{"formula": "laitakarite (Bi4Se3)", "sg": "R-3m", "xc": "PET-OMat-S+D3(BJ) (machine-learned potential)", "atomic volume [Å³ per atom]": 29.9, "measured": "volume 30.08 Å³/atom (diffraction)"}